We ran PET-OMAD-S (machine-learned potential) on PtKCsC2 (space group P2/m) (superlattice with 1/1 periodicity) and found that its volume is 26 A^3/atom. When a free-standing 2D crystal of Bi2MnTe4 is calculated with PBE+D3(BJ), the heat of formation is -0.1 eV per atom. When a sheet of Bi2SeTe2 (two layers, parallel, Te over Bi) is calculated with MS2, the computed min. direct gap is 0.722 eV. When AuAgCo2Fe4 (space group Pmmm) (superlattice with 1/1 periodicity) is calculated with DFT (PBE), the net spin moment is 1.8 μB per atom. We ran DFT (PBEsol) on In2AlGaAs2Bi2 (space group Pmm2) (superlattice with 1/1 periodicity) and found that its computed E_gap is 0.0 eV. We ran RPBE on WMnSrBaO6 (space group R-3m) (superlattice with 2/2 periodicity) and found that its computed E_gap is 0.0 eV. We ran rev-vdW-DF2 on a free-standing 2D crystal of GeSb2S4 (2L, θ = 180°, S atop Sb) and found that its DOS near EF (about ±0.2 eV) is 0.120 states/eV per atom and its binding energy per unit area between the two layers is 0.328 J/m^2. When NbTaCu2O6 (space group R-3) (superlattice with 1/1 periodicity) is calculated with DFT-LDA (remark: doubtful), the mh* (harmonic average over directions) is 2.496 m_0. We ran DFT (PBEsol) on Hg2CdZnS4 (space group P3m1) (superlattice with 2/2 periodicity) and found that its heat of formation is -0.4 eV per atom. When Y4SbBi3 (space group Pm-3m) is calculated with DFT (PBE), the largest normal-mode wavenumber at the simulation cell's Brillouin-zone center is 149.8 1/cm. We ran DFT (PBE) on Ni2Y (space group Fd-3m) and found that its DOS near EF (about ±0.4 eV) is 0.662 states/eV per atom. We ran MACE-MPA-0 (machine-learned potential) on ZrSc2As2S2 (space group Pmmm) and found that its heat of formation is -1.3 eV per atom. When InMnNiCu (space group P4/mmm) (superlattice with 2/2 periodicity) is calculated with PET-OMat-S (machine-learned potential), the heat of formation is 0.0 eV per atom. When a free-standing 2D crystal of BiSbSeTe2 (parallel-stacked bilayer, Te on top of Se) is calculated with HSE03, the computed min. direct gap is 0.767 eV. We ran DFT (PBE) on Ru3ScC (space group Pm-3m) (remark: doubtful) and found that its DOS near EF (about ±0.4 eV) is 0.693 states/eV per atom. We ran r2SCAN meta-GGA on Mo2WTaP4 (space group Pmm2) and found that its heat of formation is -0.7 eV per atom. We ran DFT (PBEsol) on silver selenide (space group Fm-3m) and found that its computed E_gap is 0.0 eV. In experiments on Ag2Se (P212121), the band gap is 0.08 eV (293 K). We ran DFT (PBEsol) on ScInN2 (space group P3m1) (4 + 4 superlattice) (remark: doubtful) and found that its mh* (harmonic average over directions) is 1.265 m_0. We ran PBE+D3(BJ) on PbSiSnGe (space group Pm) (superlattice with 1/1 periodicity) (remark: doubtful: it includes the strain energy of another functional's geometry) and found that its heat of formation is 0.3 eV per atom. When ordered PbS0.25Se0.75 (space group Pmm2) is calculated with rev-vdW-DF2, the heat of formation is -0.6 eV per atom. When PdPtTe2Se2 (space group P2/m) (superlattice with 1/1 periodicity) is calculated with DFT (PBEsol), the mass per unit volume is 8.989 g cm⁻³, the mean nearest-neighbour distance is 2.571 Å, the unit cell dimension a is 5.007 Å, the lattice parameter b is 3.911 Å, the unit cell dimension c is 6.747 Å and the interaxial angle β in the conventional cell is 91.95 degrees. We ran DFT (PBE) on Ga2AlBN2As2 (space group Pm) (1 + 1 superlattice) and found that its computed E_gap is 0.0 eV. We ran DFT (PBEsol) on AuEr (space group Cmcm) and found that its volume is 23 A^3/atom. Experimentally, it has a volume of 22.59 Å³/atom (diffraction). When a free-standing 2D crystal of lead(II) iodide (untwisted bilayer, I over a subsurface I site of the other layer) is calculated with r2SCAN+D3(BJ), the conduction band minimum below the vacuum level is 3.7 eV.